First-principles data

We ran PET-OMat-S (machine-learned potential) on FeNi5 [Cmmm, #65] (uniaxially strained by +3% along [001]) and found that its volume is 11.0 Å³ per atom.
When C5H8N4O4 [Cc, #9] (pressurized to 6 GPa) is calculated with HSE06+D3(BJ), the volume is 7.6 Å³ per atom. As measured, C5H8N4O4 (Cc) at ambient pressure has a volume of 9.56 Å³/atom (293 K, diffraction).
When CdScSbS [R3m] is calculated with r2SCAN, the volume is 30.2 Å³ per atom.
We ran MACE-MPA-0 (machine-learned potential) on RuCu4Al2 [I4mm] and found that its volume is 13.1 Å³ per atom.